{"formula": "Pb₃Si₅", "sg": "Pmm2, no. 25", "xc": "DFT-PBE", "atomic volume [Å^3/atom]": 27.4}
{"formula": "MoSe₈VW₂", "sg": "P3m1, no. 156", "xc": "PBE+D3(BJ)", "atomic volume [Å^3/atom]": 19.7}
{"formula": "BiMg₃Sb", "sg": "P3m1, no. 156", "xc": "PBE+D3(BJ)", "atomic volume [Å^3/atom]": 26.2}
{"formula": "Al₂CoNi", "sg": "Cmcm, no. 63", "case": "(001) biaxial strain, ε = +1%", "xc": "DFT-PBE", "atomic volume [Å^3/atom]": 12.1}
{"formula": "CCu₃Hg", "sg": "Pm3̄m, no. 221", "xc": "MACE-MPA-0 (machine-learned potential)", "atomic volume [Å^3/atom]": 12.8}
{"formula": "ordered PbZr₀.₅Ti₀.₅O₃", "sg": "P4mm, no. 99", "xc": "DFT (LDA)", "atomic volume [Å^3/atom]": 13.0}
{"formula": "AlGeSr", "sg": "P6̄m2, no. 187", "xc": "DFT (LDA)", "atomic volume [Å^3/atom]": 23.8}
{"formula": "CNZr₂", "sg": "R3̄m, no. 166", "case": "uniaxial strain ε = -0.75% along [112̄0]", "xc": "DFT-PBEsol", "atomic volume [Å^3/atom]": 12.2}
{"formula": "Al₄AuMn", "sg": "I422, no. 97", "case": "uniaxial strain ε = +1.5% along [001]", "xc": "MACE-MPA-0 (machine-learned potential)", "atomic volume [Å^3/atom]": 16.3}
{"formula": "InAl3O6", "sg": "R-3", "xc": "r²SCAN+D3(BJ)-ATM", "atomic volume [Å^3/atom]": 9.5}
{"formula": "Co₃O₈Zn₂", "sg": "P6₃mc, no. 186", "case": "(0001) biaxial strain, ε = +1%", "xc": "SevenNet-0+D3(BJ) (machine-learned potential)", "atomic volume [Å^3/atom]": 10.0}
{"formula": "wurtzite CdSe", "sg": "P6₃mc, no. 186", "case": "under 2 GPa", "xc": "bond-order (force field)", "atomic volume [Å^3/atom]": 26.7, "measured": "CdSe (P63mc) at ambient pressure: volume = 28.05 Å³/atom (diffraction)"}
{"formula": "Bi2VSbO8", "sg": "I-4", "xc": "DFT-PBEsol", "atomic volume [Å^3/atom]": 13.1}
{"formula": "CCo₃Fe₃Ga₂", "sg": "P4mm, no. 99", "xc": "PET-OMat-S (machine-learned potential)", "atomic volume [Å^3/atom]": 11.1}
{"formula": "CuLi₂Mn₃O₈", "sg": "R3m, no. 160", "xc": "MACE-MPA-0 (machine-learned potential)", "atomic volume [Å^3/atom]": 10.3}
{"formula": "NbC", "sg": "P63/mmc", "xc": "PET-MAD-S 1.6 (machine-learned potential)", "atomic volume [Å^3/atom]": 13.1, "measured": "NbC (Fm-3m): volume = 11.16 Å³/atom (diffraction)"}